Calculations on Rb$_{3}$Ge$_{4}$ (Immm) with DFT-r2SCAN yield a magnetic moment of 0.00 μB per atom.

With DFT-r2SCAN, we obtain for Zr$_{6}$Cu$_{16}$Al$_{7}$(210) surface (Fm$\bar{3}$m) a surface energy of 2.10 J/m².

Calculations on Cu$_{2}$SnTeS$_{2}$(010) surface (Cmc2$_{1}$) with DFT-r2SCAN yield a surface energy of 0.29 J/m².

Calculations on BaGeO$_{3}$ (barium germanate) (P2$_{1}$2$_{1}$2$_{1}$) with DFT-HSE06 yield a calculated band gap of 5.44 eV.

Calculations on LiSbF$_{6}$ (lithium hexafluoroantimonate) (R$\bar{3}$) with DFT-HSE06 yield a calculated least direct gap of 7.80 eV and a calculated band gap with spin-orbit coupling of 7.76 eV.

With r²SCAN+rVV10, we obtain for SmBiOS$_{2}$ (P4/nmm) a formation energy of -1.95 eV per atom.

With DFT-r2SCAN, we obtain for Dy$_{5}$InGe$_{2}$ (I4/mcm) a formation energy of -0.79 eV per atom.

In the lab, GeTe (distorted rock salt, R3m) shows a band gap of 0.6 eV. Calculations on cubic germanium telluride (Fm$\bar{3}$m) with DFT-HSE06 yield a calculated least direct gap of 0.54 eV and a calculated band gap with spin-orbit coupling of 0.39 eV.

With r²SCAN+rVV10, we obtain for RbCu$_{2}$Sb$_{2}$ (I4/mmm) a volume of 23.6 Å³ per atom.

With r²SCAN+rVV10, we obtain for KCuO (I4/mmm) a calculated band gap of 1.59 eV.

With r²SCAN+rVV10, we obtain for the (110) surface of ThTaB4 (Cmmm) a surface energy of 2.64 J/m².

Calculations on C$_{4}$O$_{2}$N$_{10}$ (P2$_{1}$/c) with r²SCAN+rVV10 yield a volume of 12.9 Å³ per atom.

With DFT-r2SCAN, we obtain for interstitial oxygen in Sr$_{6}$MgHf(BO$_{3}$)$_{6}$ (R$\bar{3}$) a binding energy of one added O atom of -1.15 eV, a volume that one added O atom takes up of 13.6 Å³ and a change of the cell's net moment with one O atom added of 0.00 μB.

Calculations on MnFe$_{2}$Ga$_{3}$ (P4/mmm) (elements: metals) with DFT-r2SCAN yield an energy of the cheapest swap of two unlike atoms of 0.50 eV.

With r²SCAN+U, we obtain for the (10-1) surface of Sr15Co8SnNb8O48 (C2) (no spin) (remark: may be polar) a surface energy of 1.65 J/m².

Calculations on NaFeSnO$_{4}$ (Pmc2$_{1}$) with r²SCAN+U yield a bulk modulus of 139 GPa.

Calculations on LaY$_{17}$Ir$_{6}$O$_{36}$ (P1) with r²SCANh yield a calculated band gap with spin-orbit coupling of 3.28 eV, a density of 6.86 g/cm³ and an energy above competing phases of 61 meV/atom.

With r²SCAN+rVV10, we obtain for Bi$_{2}$Cd$_{3}$Al$_{2}$Te$_{3}$ (R3m) a shear modulus of 18 GPa and a Young's modulus of 47 GPa.

As measured, LiFeGe2O6 (P21/c) has a volume of 11.13 Å³/atom (diffraction). With r²SCAN+U, we obtain for LiFeGe2O6 (C2/c) a volume of 10.9 Å³ per atom.

Calculations on NaSr$_{3}$RuO$_{6}$(11$\bar{2}$0) surface (R$\bar{3}$c) with DFT-r2SCAN yield a surface energy of 1.01 J/m².

Calculations on CuZn$_{2}$InSe$_{4}$ (I$\bar{4}$2m) with DFT-HSE06 yield a calculated least direct gap of 1.43 eV, a calculated band gap with spin-orbit coupling of 1.34 eV, a density of 5.40 g/cm³ and an energy above competing phases of 4 meV/atom.

With G₀W₀@r²SCAN, we obtain for LiSiF$_{5}$ (C2/c) a calculated least direct gap by G0W0 with spin-orbit coupling of 13.56 eV and a calculated excess of the least direct gap over the band gap by G0W0 with spin-orbit coupling of 0.00 eV.

Calculations on Ta3Te2 (I4/mmm) with vdW-DF-cx yield a formation energy of -0.25 eV per atom.

Calculations on AgAsS (Pnma) with r²SCAN, with faces that a learned potential relaxed and DFT didn't yield a formation energy of a 5 nm particle, from slabs that a learned potential relaxed and DFT didn't of -0.029 eV per atom.

Calculations on the (221) surface of La3ZnN (Pm-3m) with DFT-r2SCAN yield a surface energy of 0.84 J/m².

With DD-r²SCANH with spin-orbit coupling, we obtain for Al$_{2}$MoO$_{6}$ (P4$_{2}$/mnm) an excess of the least direct gap over the band gap by DD-r2SCANH of 0.00 eV.

With DFT-HSE06, we obtain for Rb$_{2}$ThSi$_{3}$O$_{9}$ (P6$_{3}$/m) a calculated band gap of 6.25 eV.

With DFT-r2SCAN, we obtain for Co$_{2}$MnSn (Fm$\bar{3}$m) a root-mean-square Fermi velocity of 5.98 10⁵ m/s, a plasma frequency along a of 5.20 eV, a plasma frequency along b of 5.20 eV and a plasma frequency along c of 5.20 eV.

Calculations on Ti$_{15}$Sn$_{8}$SiO$_{48}$ (C2) with r²SCANh yield a calculated band gap with spin-orbit coupling of 3.33 eV, a density of 5.39 g/cm³ and an energy above competing phases of 59 meV/atom.

With DFT-r2SCAN, we obtain for TaGe (P2$_{1}$3) a resistivity times mean free path of 16.8 10⁻¹⁶ Ω m², a resistivity times mean free path, along the best axis of 16.8 10⁻¹⁶ Ω m², a resistivity times mean free path, along the worst axis of 16.8 10⁻¹⁶ Ω m² and a spin polarisation of the current, negative for the minority spin of 0.00 %.

With HSE06, of the electrons alone, at long wavelengths, we obtain for Ba$_{3}$La$_{4}$O$_{9}$ (R3) a refractive index of 1.930 and a birefringence of 0.011.

With DFT-r2SCAN, we obtain for VW$_{3}$(111) surface (Fm$\bar{3}$m) a surface energy of 3.77 J/m².